Crystal, Symmetry, System, Functional, Remark, Mean atomic volume [A^3/atom], measured
BrCdHO, "P63mc, no. 186", -, DFT (PBE), -, 17, -
AgInAsCl, P3m1, -2% biaxial strain in the (0001) plane, PET-MAD-S 1.6 (machine-learned potential), -, 27, -
GePd2Pt2Si3, "Pm, no. 6", "(001) biaxial strain, ε = -1%", PET-OMAD-S (machine-learned potential), -, 15, -
B2 AlCo, Pm-3m, -, SCAN, -, 11, -
cesium palladium bromide (Cs2PdBr4), "P4/mmm, no. 123", -, DFT (r2SCAN), -, 43, -
CsPbBrCl2, P4/mmm, -, MACE-MPA-0 (machine-learned potential), -, 40, -
BaBiLiO6Ti, "F-43m, no. 216", at p = 12 GPa, MACE-MPA-0 (machine-learned potential), -, 13, -
AlBSb2, "R3m, no. 160", -, PET-MAD-S 1.6 (machine-learned potential), -, 24, -
O4SiSn, "Cmmm, no. 65", -, SevenNet-0 (machine-learned potential), -, 10, -
lutetium tantalum oxide (LuTaO4), "P-4m2, no. 115", at p = 3 GPa, optB88-vdW, -, 11, LuTaO4 (P2/c) at ambient pressure: volume = 11.92 Å³/atom (diffraction)
57R-CSi, "R3m, no. 160", -, DFT (PBE), -, 10, CSi (P3m1): volume = 10.35 Å³/atom (diffraction)
ClCuFH, "R3m, no. 160", "(0001) biaxial strain, ε = +1%", r²SCAN+D4, -, 17, -
tungsten phosphide (WP2), "Cmc21, no. 36", -, DFT (PBE), -, 15, volume = 14.64 Å³/atom (diffraction)
bismuth antimonide (Bi5Sb3), "R3m, no. 160", -, DFT (r2SCAN), -, 35, -
AsGa2P, "P3m1, no. 156", "(0001) biaxial strain, ε = -3%", GFN1-xTB (tight binding), -, 22, -
tetragonal NbO3Sr, -, at p = 5 GPa, PET-OMat-S (machine-learned potential), -, 13, NbO3Sr (Pnma) at ambient pressure: volume = 13.07 Å³/atom (diffraction)
AsGa2In2Sb3, "Pm, no. 6", "(100) biaxial strain, ε = -2%", DFT (LDA), -, 28, -
cadmium manganese oxide (CdMnO2), "C2/m, no. 12", +0.8% [100] uniaxial strain, PBE+U, doubtful, 12, -
W3Ag, R-3m, -, DFT (PBEsol), -, 16, -
AlGaO3, Cm, -, MACE-MPA-0+D3(BJ) (machine-learned potential), -, 10, -
AlTaO4, P-4m2, at 6 GPa, RPBE, -, 10, AlTaO4 (C2/m) at ambient pressure: volume = 11.73 Å³/atom (diffraction)
post-perovskite CaO3Pt, -, at p = 4 GPa, DFT (PBE), -, 11, CaO3Pt (Cmcm) at ambient pressure: volume = 11.40 Å³/atom (diffraction)
chromium aluminum boride (Cr3AlB4), "Pmmm, no. 47", -, DFT (r2SCAN), -, 9, volume = 8.83 Å³/atom (diffraction)
WAl intermetallic, "Cmmm, no. 65", -, DFT (PBEsol), -, 15, -
AuIn intermetallic, "P4/mmm, no. 123", -, DFT (PBEsol), -, 20, -
Cd2SeTe, "P3m1, no. 156", at p = 4 GPa, DFT (PBEsol), -, 29, -
GeSi3C6, Cm, -1.2% biaxial strain in the (010) plane, DFT (r2SCAN), -, 10, -
aluminum gallium nitride (AlGa2N3), "P3m1, no. 156", -, DFT (LDA), -, 11, -
gallium aluminum arsenide (GaAl2As3), "P3m1, no. 156", -, GFN1-xTB (tight binding), -, 22, -
lanthanum germanide (LaGe2), "P6/mmm, no. 191", -, DFT (LDA), -, 23, -
baddeleyite-type HfO2, -, +2% [010] uniaxial strain, DFT (PBE), -, 12, unstrained HfO2 (P21/c): volume = 11.53 Å³/atom (diffraction)
chromium vanadium oxide (CrVO3), "R32, no. 155", "(0001) biaxial strain, ε = +2%", DFT (PBE), -, 10, -